| compound | symmetry | case | functional | remark | result | expt. |
|---|---|---|---|---|---|---|
| Ru3PtGeSi3 | P4mm, no. 99 | (110)-oriented surface, 10.6 Å film | SG4 | - | work function 4.77 eV | - |
| Zn6S4SeTe | Cm | - | hybrid DFT (HSE06) | - | computed widest gap near the Fermi level 1.939 eV; computed gap between filled and empty levels 1.939 eV | - |
| HfTiF6 | Fm-3m | - | DFT (PBEsol) | - | density of states within about 0.4 eV of the Fermi level 0.443 states/eV per atom; spin polarisation near the Fermi level 98.24 %; largest spin moment on one atom 1.328 μB | - |
| Ba3Cu3Si2 | R-3m, no. 166 | V_Si[0] defect, 32-atom cell | DFT (PBEsol) | - | density of states within about 0.4 eV of the Fermi level 0.501 states/eV per atom | - |
| ordered Cd0.4Hg0.4Zn0.2Se0.8S0.2 | Cm, no. 8 | - | DFT (r2SCAN) | - | mean electron effective mass 0.05 electron masses | - |
| HfGa2-type TiAl2 | - | Sb_Al defect (next to 8 Al and 4 Ti), 1 in 16 | DFT (r2SCAN) | - | substitution energy 1.33 eV | - |
| YB2C | Pbam, no. 55 | (010)-oriented surface, 6.8 Å film | MS-PBEl | - | density of states within about 0.2 eV of the Fermi level 0.335 states/eV per atom | - |
| orthorhombic barium disilicide | - | - | DFT (r2SCAN) | - | lattice constant a 9.015 Å; lattice constant b 6.762 Å; lattice constant c 11.61 Å | a = 8.92, b = 6.75, c = 11.57 Å (diffraction, on the paper's own axes) |
| RbGeF2Cl | P21/m, no. 11 | (010)-oriented surface, 9.0 Å film | r2SCAN-L | doubtful: it includes the strain energy of another functional's geometry | surface energy 0.16 J/m² | - |
| CaZn2GaAl | I-4m2, no. 119 | (100)-oriented surface, 10.1 Å film | PET-OMat-S (machine-learned potential) | - | surface energy 0.81 J/m² | - |
| ordered GaP0.2As0.4Sb0.4 | I-4m2, no. 119 | (100)-oriented surface, 4.1 Å film | optB88-vdW | doubtful: it includes the strain energy of another functional's geometry | surface energy 0.53 J/m² | - |
| HfZrCoNi | Amm2, no. 38 | (110)-oriented surface, 3.8 Å film | vdW-DF2 | - | computed band gap 0.00 eV | - |